WMo3Te8 in P-6m2, +1% uniaxial strain along [1-100]
functional: rVV10
hole effective mass (harmonic mean over directions): 1.529 mₑ
strain energy: 0.856 meV/atom
uniaxial stress (tension positive): 1.024 GPa

ScSn₃As₄ in Pm-3m, #221
functional: MACE-MPA-0 (machine-learned potential)
VRH shear modulus G: 34.69 GPa
Hill-averaged Young's modulus: 89.81 GPa
c11: 160.7 GPa
c12: 28.82 GPa
c44: 21.90 GPa

Sn₂SeTe₃ in P3m1, #156
functional: rev-vdW-DF2
remark: doubtful: it includes the strain energy of another functional's geometry
E_f: -0.1 eV per atom

Sr₂BiTaO₆ in P2₁/c, #14
functional: DFT (PBEsol)
volume: 15 Å3/atom

Na2Cu2MoO6 in C2
functional: r²SCAN+rVV10
remark: doubtful
hole effective mass (harmonic mean over directions): 5.073 mₑ

chalcopyrite AgInSe2 in I-42d
functional: PET-MAD-S 1.6 (machine-learned potential)
E_f: -0.5 eV per atom
experiment: formation enthalpy -241.8 kJ/mol, or -0.6265 eV/atom

Y₂CH₂ in I-4m2, #119
functional: DFT (LDA)
calculated band gap E_g: 0.4 eV

WCo2 in I4/mmm
functional: DFT (PBEsol)
remark: doubtful
spin polarization near E_F: -19.29 %

TiCo in P-6m2, #187
functional: EAM (force field)
remark: doubtful: it relaxed to a cell whose proportions differ from the given one's by over 8%
volume: 14 Å3/atom

ScGe₂SbSe₅ in P3m1, #156
functional: rev-vdW-DF2
E_f: -0.7 eV per atom

rhombohedral lanthanum aluminium oxide
functional: DFT (PBE)
volume: 11 Å3/atom
experiment: volume 10.85 Å³/atom (diffraction)

Ba₃RuNiO₇ in I4mm, #107
functional: PBE+U
E_f: -2.2 eV per atom